{"compound": "rubidium aluminum sulfide (RbAlS2)", "space_group": "C2, monoclinic", "system": "zinc incorporated on the aluminum sublattice (site 1 of 2), 12.5% Zn", "method": "r2SCAN", "a [angstrom]": 12.44, "b-axis length [angstrom]": 7.186, "lattice parameter c [angstrom]": 5.838, "⟨dNN⟩ (dopant site, 4-fold coordination) [angstrom]": 2.339, "atomic volume change ΔΩ/Ω0 [%]": 0.078}
{"compound": "kotulskite (palladium monotelluride)", "system": "lithium incorporated on the palladium sublattice, 1 in 16", "method": "vdW-DF3-opt1", "substitutional energy [eV]": -0.9}
{"compound": "lanthanum nickel nitride (LaNiN)", "space_group": "P42/mmc, tetragonal", "system": "palladium incorporated on the nickel sublattice, 25% Pd", "method": "PBEsol+DMFT", "maximum long-time d-shell magnetic moment in the paramagnetic phase [μ_B]": 0.033, "largest equal-time local magnetic moment of any d shell [μ_B]": 0.880}
{"compound": "Nb2TaVGe4Sb4", "space_group": "I4mm, tetragonal", "method": "HSE06", "remark": "doubtful: it includes the strain energy of another functional's geometry", "mixing energy relative to NbVGe2Sb2 and NbTaGe2Sb2 in the P4mm structure [meV per atom]": 6.518}
{"compound": "La3Pd2Ag", "space_group": "R-3c", "system": "(11-20) surface, 3.8 Å film", "method": "vdW-DF2", "remark": "doubtful: the cell's symmetry or starting geometry may have kept it from a lower structure", "work function φ [eV]": 3.1}
{"compound": "intermetallic PtPd3Cu3(10-11) surface", "space_group": "R-3, rhombohedral", "system": "11.0 Å film", "method": "r2SCAN+D3(BJ)", "calculated band-gap energy [eV]": 0.0}
{"compound": "Heusler Co2FeSi", "observed": "ordered moment 2.6 μB (L2_1 full Heusler, for Fe, 300 K, XMCD at L2)", "method": "PBEsol+SOC", "density of electronic states g(E) within roughly 0.4 eV on either side of the Fermi level [states/eV per atom]": 1.122, "highest spin magnetic moment among all atomic sites [μ_B]": 2.717, "maximum absolute site-resolved orbital moment m_orb [μ_B]": 0.069}
{"compound": "titanium hafnium niobium carbide (TiHf4NbC6)", "space_group": "P3m1, trigonal", "system": "vanadium incorporated on the hafnium sublattice (site 1 of 4), 1 in 16", "method": "LDA", "remark": "doubtful: it includes the strain energy of another functional's geometry", "substitutional energy [eV]": 1.7}
{"compound": "HgS", "space_group": "P42/mnm", "observed": "HgS (P3121): band gap 2.1 eV (red form)", "method": "M06-HF", "remark": "doubtful", "calculated largest eigenvalue gap in the neighborhood of the Fermi level [eV]": 4.702, "calculated occupied-unoccupied gap [eV]": 4.702}
{"compound": "intermetallic TaWCr4", "space_group": "F-43m, cubic", "system": "neutral chromium vacancy, 24-atom cell, from the pure elements", "method": "SCAN+rVV10", "defect formation enthalpy ΔHf [eV]": 2.0}
{"compound": "erbium iridium silicide (ErIr2Si2)", "space_group": "I4/mmm, tetragonal", "system": "(100) surface plane, 4.0 Å film", "method": "r2SCAN", "calculated band-gap energy [eV]": 0.0}
{"compound": "lithium copper oxide (Li5CuO4)", "system": "film with its surfaces parallel to the (100) planes, about 10 Å thick (on the ordered crystal's own axes)", "method": "HSE06", "electron affinity [eV]": 2.5}
{"compound": "hafnium nickel antimonide (Hf5NiSb3)", "space_group": "P63/mcm, hexagonal", "system": "neutral interstitial nitrogen, 36-atom cell", "method": "PBEsol", "density of electronic states g(E) within roughly 0.4 eV on either side of the Fermi level [states/eV per atom]": 0.578}
{"compound": "antiperovskite Ca3SnO", "space_group": "Pm-3m, cubic", "system": "phosphorus incorporated on the tin sublattice, 1 in 8", "method": "rev-vdW-DF2", "remark": "doubtful", "total magnetic moment per cell [μ_B]": 0.001, "highest spin magnetic moment among all atomic sites [μ_B]": 0.000}
{"compound": "Ag2SnSTe2(100) surface", "space_group": "Cmc21, orthorhombic", "system": "19.9 Å film", "method": "TASK", "ionization potential (IP) [eV]": 5.1}
{"compound": "intermetallic La2AgCu(110) surface", "space_group": "Pmc21, orthorhombic", "system": "11.0 Å film", "method": "HSE06", "calculated band-gap energy [eV]": 0.0}